Simulation summary

Formula  Symmetry  System  lab value  Method  Remark  Result
monoclinic KLaTi2O6  C2/m  point defect F_{O} (4-fold site), site fraction 1/18  -  DFT-HSE06  -  computed largest energy gap near the Fermi level 3.428 eV; computed energy gap between occupied and unoccupied states 1.865 eV; total magnetization of the cell 1 μ_B; maximum spin magnetic moment on a single atom 0.629 μ_B
tetragonal Hf5In  P4/mmm  (110) facet, film 6.6 angstroms in thickness  -  MS-B86bl  -  DOS near EF (about ±0.2 eV) 1.074 states/eV per atom
wolframite-type nickel molybdate  P2/c  -  NiMoO4 (C2/m): ordered moment 1.62 μB (for Ni, 1.5 K, neutron powder diffraction)  LDA+U  -  maximum spin magnetic moment on a single atom 1.657 μ_B
tetragonal Mg4Zr5  I4/mmm  -  -  DFT-HSE06  doubtful: it includes the strain energy of another functional's geometry  E_form 0.08 eV atom⁻¹
tetragonal Pb2CdSSe2  I4mm  -  -  DFT-r2SCAN  -  lattice constant a 4.247 Å; length of lattice vector c 17.70 Å
hexagonal Mg7Sb  P-6m2  point defect V_{Mg}× (site 1 of 3), 48-atom cell, Mg-rich growth conditions  -  OFR2  doubtful: it includes the strain energy of another functional's geometry  defect formation energy 0.95 eV
monoclinic Fe2Ni5  C2/m  (100) facet, film 15.0 angstroms in thickness  -  DFT-PBEsol  -  net magnetic moment μ 1.20 μ_B/atom
AlB2-type scandium diboride  -  point defect Ga_{Sc}, doped with 25% gallium  -  HISS  -  DOS near EF (about ±0.4 eV) 0.229 states/eV per atom
AuSnSb  Pbca  -  -  optPBE-vdW  doubtful: it includes the strain energy of another functional's geometry  E_form -0.08 eV atom⁻¹
rhombohedral SrCa2Mg9  R-3m  point defect V_{Mg}× (site 3 of 3), simulation box of 48 atoms  -  DFT-HSE06  -  DOS near EF (about ±0.4 eV) 0.516 states/eV per atom
tetragonal CsAgCl2  P4/nmm  (100) facet, film 12.4 angstroms in thickness  CsAgCl2 (Cmcm): optical gap 4.38 eV (powder, indirect, microcrystals grown with NaCl additive (Na/Ag = 0.5), Tauc plot)  HSEsol  -  computed E_gap 3.56 eV
orthorhombic ordered Sn0.375Si0.125Ge0.5  Amm2  point defect V_{Sn}× (next to 2 Ge, 1 Si and 1 Sn), 32-atom supercell, elemental reference states  -  DFT-r2SCAN  doubtful: a label or description may not fit the structure that was computed  defect formation energy 2.03 eV
MoN  P63/mmc  Na substituting for Mo (site 1 of 2), 6.25% Na  -  DFT-r2SCAN  -  DOS near EF (about ±0.4 eV) 0.356 states/eV per atom
triclinic CdGa2Se2Te2  P1  point defect V_{Ga}× (site 2 of 2), 35-atom supercell, elemental reference states  -  r2SCAN+D3(BJ)  -  defect formation energy 3.20 eV
tetragonal ordered CdSe0.6Te0.4  I-4m2  point defect V_{Se}× (site 2 of 2), 30-atom supercell, elemental reference states  -  BEEF-vdW  doubtful: it includes the strain energy of another functional's geometry  defect formation energy 1.78 eV
monoclinic CoFe2Se4  C2/m  (010) facet, film 6.9 angstroms in thickness  -  BEEF-vdW  -  DOS near EF (about ±0.2 eV) 0.694 states/eV per atom; spin polarization near the Fermi level -10.83 %; maximum spin magnetic moment on a single atom 1.830 μ_B